{"compound": "Ba2PbSnO6", "space_group": "P4/mmm", "system": "+1% biaxial strain in the (001) plane", "method": "r2SCAN meta-GGA", "total energy per atom referenced to zero strain [meV per atom]": 2.349, "average in-plane stress (tensile positive) [GPa]": 2.783}
{"compound": "BaSrZr2O6", "space_group": "Pmm2", "system": "+1.5% biaxial strain in the (001) plane", "method": "MACE-MPA-0 (machine-learned potential)", "total energy per atom referenced to zero strain [meV per atom]": 6.346, "average in-plane stress (tensile positive) [GPa]": 4.365}
{"compound": "tetragonal ScPO4", "space_group": "I-4", "system": "+1.6% (001) biaxial strain", "method": "DFT (PBE)", "lattice constant a [angstrom]": 5.813, "c lattice constant [angstrom]": 7.885, "density [g cm⁻³]": 1.744, "average nearest-neighbour interatomic distance [angstrom]": 1.616, "shortest O–X distance (X in the first shell) [angstrom]": 1.547, "maximum first-shell bond length around oxygen [angstrom]": 1.547, "experiment": "unstrained ScPO4 (tetragonal, I41/amd): density = 3.7 g/cm³"}
{"compound": "tetragonal PtNiAl4", "space_group": "I422", "method": "RPBE", "lowest ω_opt(Γ) (< 0 if imaginary) [cm⁻¹]": 125.4}
{"compound": "trigonal PdAgCuIn", "space_group": "P3m1", "method": "optB86b-vdW", "E_form [eV/atom]": 0.00}
{"compound": "tetragonal Fe", "space_group": "I4/mmm", "system": "applied [110]–[001] shear of +1.12%", "method": "MEAM (force field)", "total energy per atom referenced to zero strain [meV per atom]": 0.344, "shear stress σs [GPa]": 0.841}
{"compound": "ZrSi2O6", "space_group": "C222", "system": "+1.2% biaxial strain in the (001) plane", "method": "DFT-LDA", "calculated bandgap [eV]": 4.84}
{"compound": "orthorhombic CsCNS", "space_group": "Pnma", "system": "(001) plane strained biaxially by +1%, remaining dimensions unchanged", "method": "DFT (PBEsol)", "electron band mass [m_0]": 0.89}
{"compound": "orthorhombic Pt3Zn3AlSn", "space_group": "Amm2", "method": "r2SCAN+rVV10", "density of electronic states g(E) within roughly 0.2 eV on either side of the Fermi level [states/eV per atom]": 0.278}
{"compound": "beta-Ti3Au", "method": "LAK", "mean atomic volume [Å^3/atom]": 17.0, "experiment": "volume = 16.54 Å³/atom (diffraction)"}
{"compound": "trigonal Co2NiAl3", "space_group": "P-3m1", "method": "PET-OMat-S (machine-learned potential)", "E_form [eV/atom]": -0.60}
{"compound": "cubic Ti", "space_group": "Fm-3m", "method": "SevenNet-l3i5 (machine-learned potential)", "E − E_bcc [meV per atom]": -0.55}
{"compound": "monoclinic BaBiO3", "space_group": "C2/m", "method": "AM05", "mean atomic volume [Å^3/atom]": 17.0, "experiment": "volume = 16.35 Å³/atom (diffraction)"}
{"compound": "orthorhombic Cu2InGaO4", "space_group": "Pmma", "method": "SevenNet-0+D3(BJ) (machine-learned potential)", "E_form [eV/atom]": -1.25}
{"compound": "BaMg14Ga", "space_group": "Amm2", "system": "-0.5% biaxial strain in the (010) plane", "method": "vdW-DF", "density of electronic states g(E) within roughly 0.4 eV on either side of the Fermi level [states/eV per atom]": 0.458}
{"compound": "tetragonal SiGe", "space_group": "I-4m2", "system": "+2% axial strain in the [110] direction", "method": "r2SCAN meta-GGA", "lowest ω_opt(Γ) (< 0 if imaginary) [cm⁻¹]": 91.40}
{"compound": "LaErPAs", "space_group": "R3m", "method": "DFT (PBE)", "remark": "doubtful", "density of electronic states g(E) within roughly 0.2 eV on either side of the Fermi level [states/eV per atom]": 0.885, "spin polarization near EF [%]": -66.49}
{"compound": "rhombohedral W4CoNi", "space_group": "R-3m", "system": "under 6 GPa pressure", "method": "DFT (PBEsol)", "lattice constant a [angstrom]": 4.196, "c lattice constant [angstrom]": 17.83, "density [g cm⁻³]": 15.63, "average nearest-neighbour interatomic distance [angstrom]": 2.363, "shortest W–X distance (X in the first shell) [angstrom]": 2.350, "maximum first-shell bond length around tungsten [angstrom]": 2.991}
{"compound": "orthorhombic W2MoO9", "space_group": "Cmmm", "system": "under uniaxial strain of +2.4% in the [010] direction, other dimensions fixed", "method": "DFT (PBEsol)", "remark": "doubtful: the gap is so narrow that the bands may be inverted", "mh* (harmonic average over directions) [m_0]": 1.866}
{"compound": "GeSb2Se2Te2", "space_group": "R-3m", "system": "at 4 GPa", "method": "DFT (PBEsol)", "volumetric change [%]": -5.896}
{"compound": "orthorhombic AlB3P4", "space_group": "Imm2", "method": "r2SCAN+D3(BJ)", "mean atomic volume [Å^3/atom]": 18.0}
{"compound": "hexagonal GeSiO4", "space_group": "P6_3", "method": "DFT (PBEsol)", "mean atomic volume [Å^3/atom]": 16.6}
{"compound": "orthorhombic Fe2CoNi", "space_group": "Pmmm", "method": "r2SCAN+rVV10", "calculated bandgap [eV]": 0.00}
{"compound": "rhombohedral Mg2AsI", "space_group": "R3m", "method": "WC", "electron band mass [m_0]": 0.15}